Formula; Space group; Case; Theory; Remark; Result; experiment
HfReS₂Te₂; Imm2; -; PET-MAD-S 1.6 (machine-learned potential); -; bulk modulus B0 46 GPa; -
YAgMg intermetallic; P6̄2m; in the YAgGe lattice; TPSS; -; theoretical E_gap 0.00 eV; -
bcc molybdenum; -; +2.4% (001) biaxial strain; DFT (PBE); -; average volume per atom 16.3 A^3/atom; unstrained Mo (Im-3m): volume = 15.59 Å³/atom (diffraction)
SnSi3CGe3; Cm; -; DFT (PBEsol); -; average volume per atom 19.7 A^3/atom; -
wurtzite boron nitride; -; +3% axial strain in the [112̄0] direction; DFT (PBEsol); -; "energy difference ΔE with respect to the unstrained lattice 14.15 meV/atom; tension-positive uniaxial stress 25.41 GPa"; -
cobalt aluminide; R3̄m; -; DFT (PBE); -; "density of states within about 0.2 eV of the Fermi energy 0.902 states/eV per atom; avg. Fermi velocity vF 3.328 10⁵ m/s; spin polarization near EF -41.79 %; maximum local spin moment 0.763 Bohr magnetons; energy relative to the CsCl-type phase 348.1 meV/atom"; -
Ba2Al4AsP3; P21; -1.5% uniaxial strain along [100]; DFT (PBE); -; "hole effective mass (harmonic mean over directions) 0.794 m_0; energy difference ΔE with respect to the unstrained lattice 0.986 meV/atom; tension-positive uniaxial stress -0.799 GPa"; -
MnFe6Co; P4/mmm; -; DFT (PBE); -; heat of formation 0.02 eV/atom; -
sodium lanthanum hafnium oxide (NaLaHf₂O₆); P4/mmm; -; MACE-MPA-0+D3(BJ) (machine-learned potential); without LO-TO splitting; top zone-centre optical mode 808 1/cm; -
LaPt₂GeAs; Pmm2; -; DFT-LDA; -; density of states within about 0.2 eV of the Fermi energy 0.515 states/eV per atom; -
magnesium cadmium oxide (Mg₃Cd₅O₈); Pm; -; DFT (PBEsol); -; average volume per atom 14.5 A^3/atom; -
SiPb; I4̄m2; -; PBE+SOC; -; "density of states within about 0.2 eV of the Fermi energy 0.459 states/eV per atom; avg. Fermi velocity vF 11.72 10⁵ m/s"; -
cubic cesium germanium tribromide; Pm3̄m; -; GLLB-SC; -; hole effective mass (harmonic mean over directions) 0.086 m_0; -
Al₂PAs; R3m; -; DFT (PBEsol); -; bulk modulus B0 79 GPa; -
CsCl-type RuHf; -; -; rev-vdW-DF2; -; bulk modulus B0 204 GPa; -
RbCdBr3; Pm-3m; -; PBE0; -; theoretical E_gap 2.43 eV; -
lithium beryllium lead germanide (LiBe₂PbGe); P4/nmm; -; DFT (PBEsol); doubtful; density of states within about 0.2 eV of the Fermi energy 0.188 states/eV per atom; -
strontium magnesium cobalt oxide (Sr₃MgCoO₆); R3̄c; moments aligned ferromagnetically; PBE+U; -; theoretical E_gap 0.00 eV; -
zinc-blende InSb; F-43m; -; r²SCAN+rVV10; -; "Hill shear modulus 22.34 GPa; Young's modulus (Voigt–Reuss–Hill average) 57.45 GPa; C11 64.29 GPa; C12 34.80 GPa; C44 29.52 GPa; Poisson's ratio (Voigt–Reuss–Hill average) 0.285"; shear modulus = 22.1 GPa (isotropic average of measured elastic constants), Young's modulus = 61.9 GPa (zincblende, isotropic polycrystal average), C11 = 67 GPa (zincblende, single crystal, 298 K, adiabatic), C12 = 35.8 GPa (zincblende), C44 = 30.27 GPa, Poisson's ratio = 0.27 (sphalerite)
Ni₃Pd intermetallic; Fm3̄m; under an applied pressure of 2 GPa; DFT (PBE); -; theoretical E_gap 0.00 eV; -
SrPdGa₃ intermetallic; Cmcm; +1% axial strain in the [100] direction; r2SCAN meta-GGA; -; "a-axis length 6.493 angstrom; unit-cell parameter b 10.40 angstrom; cell length c 5.991 angstrom; calculated density 6.622 g/cm3; mean distance to the closest neighbouring atom 2.672 angstrom; d_min(Pd–first shell) 2.518 angstrom"; -
GeSi2; C2/m; -1.5% biaxial strain in the (001) plane; DFT (PBEsol); -; "a-axis length 19.95 angstrom; unit-cell parameter b 3.841 angstrom; cell length c 6.786 angstrom; calculated density 3.480 g/cm3; mean distance to the closest neighbouring atom 2.353 angstrom; d_min(Ge–first shell) 2.379 angstrom"; -
Cd₂ZnS₂Se; Imm2; -2.4% (010) biaxial strain; DFT-LDA; -; theoretical direct gap Eg,dir 0.725 eV; -
tin platinum sulfide (SnPtS₄); P3m1; -0.8% (0001) biaxial strain; PBE0; -; theoretical direct gap Eg,dir 3.054 eV; -